Calculated properties

formula & symmetry & case & method & remark & volume [Å³/atom] & measured \\
\hline
SnSiO4 & I41md & - & SevenNet-0+D3(BJ) (machine-learned potential) & - & 10.1 & - \\
Li$_3$Sb & P4/mmm, #123 & - & r²SCAN & - & 18.4 & Li3Sb (Fm-3m): volume = 17.75 Å³/atom (diffraction) \\
Mg$_6$SnS$_4$Te$_3$ & Immm, #71 & -0.5% (001) biaxial strain & PET-OMAD-S+D3(BJ) (machine-learned potential) & - & 20.9 & - \\
Al$_2$Se$_3$ & P$\bar{3}$m1, #164 & - & PBE+D3(BJ) & - & 21.4 & Al2Se3 (Cc): volume = 24.63 Å³/atom (diffraction) \\
ordered Ge$_{0.5}$Sn$_{2.5}$N$_4$ & I$\bar{4}$, #82 & - & DFT-LDA & - & 13.7 & - \\
KLaCrO$_3$ & C2, #5 & +1.6% (001) biaxial strain & CHGNet 0.3.0 (machine-learned potential) & - & 15.9 & - \\
ordered W$_{0.5}$Mo$_{0.5}$Te$_{0.5}$Se$_{1.5}$ & P1, #1 & +1% strain applied along the [001] axis & rVV10 & doubtful: it relaxed to a cell whose proportions differ from the given one's by over 8% & 22.8 & - \\
TaCoCu & Cmcm, #63 & - & EAM (force field) & - & 13.2 & - \\
FeCoNi$_2$ & Pmmm, #47 & - & GGA-PBEsol & not the ground state & 10.5 & - \\
ordered Sc$_{0.8}$In$_{0.2}$N & R$\bar{3}$m, #166 & +1.6% (0001) biaxial strain & GGA-PBE & - & 12.1 & - \\
CsCl-type LiAg & - & - & GGA-PBEsol & - & 15.0 & volume = 15.90 Å³/atom (diffraction) \\
SiO2 & P6422 & -1% uniaxial strain along [11-20] & r²SCAN & - & 13.6 & unstrained SiO2 (P6222): volume = 13.23 Å³/atom (diffraction) \\
Ga$_2$NP & P4/mmm, #123 & - & GGA-PBEsol & - & 13.3 & - \\
Sr$_2$NbSnO$_6$ & P4/mmm, #123 & - & DFT-LDA & - & 12.8 & - \\
TiW & Cmmm, #65 & +1% (001) biaxial strain & revPBE & - & 16.6 & - \\
NaTlSb2Se4 & C2/m & +2% uniaxial strain along [001] & GGA-PBEsol & - & 26.7 & - \\
ordered GaTe$_{0.5}$Se$_{0.5}$ & R3m, #160 & - & PET-OMAD-S+D3(BJ) (machine-learned potential) & - & 25.3 & - \\
InGaAsSb & R3m & +1% uniaxial strain along [0001] & PET-OMat-S (machine-learned potential) & - & 30.3 & - \\
Pd & Fm$\bar{3}$m, #225 & - & r²SCAN & - & 15.0 & volume = 14.75 Å³/atom (diffraction) \\
Ga2InB3As6 & P3m1 & - & DFT-LDA & - & 16.5 & - \\
ordered SbSBr$_{0.25}$I$_{0.75}$ & Pm, #6 & -0.5% strain applied along the [001] axis & PBE+D3(BJ) & - & 28.1 & - \\
TiGe & P6$_3$/mmc, #194 & - & GGA-PBEsol & - & 20.9 & - \\
WCrO$_6$ & P4/mmm, #123 & external pressure of 3 GPa & PET-OMat-S (machine-learned potential) & - & 13.5 & - \\
SnPbSi2P2As2 & Cm & - & r²SCAN & - & 19.9 & - \\
MgSn$_3$O$_4$ & P4mm, #99 & external pressure of 8 GPa & PBE+D3(BJ) & - & 14.6 & - \\
SrAg$_2$ & Imma, #74 & - & SevenNet-l3i5 (machine-learned potential) & - & 26.6 & volume = 25.57 Å³/atom (diffraction) \\
SmAuGa3 & I-4m2 & - & r²SCAN & - & 19.9 & - \\
SrZrO3 & R3m & - & LAK & - & 14.6 & SrZrO3 (Pnma): volume = 13.79 Å³/atom (diffraction) \\
ordered Mg$_{0.5}$Cd$_{0.5}$Sn$_{0.5}$Ge$_{0.5}$O$_3$ & R3, #146 & - & SevenNet-l3i5 (machine-learned potential) & - & 11.7 & - \\
Hf3TiNb2N6 & P-3m1 & -0.75% biaxial strain in the (0001) plane & r²SCAN & - & 10.9 & - \\
NaSb & P4/mmm, #123 & - & optB88-vdW & - & 26.6 & NaSb (P21/c): volume = 29.80 Å³/atom (diffraction) \\
ordered PbSe$_{0.5}$Te$_{0.5}$ & Cm, #8 & - & GFN1-xTB (tight binding) & - & 28.0 & - \\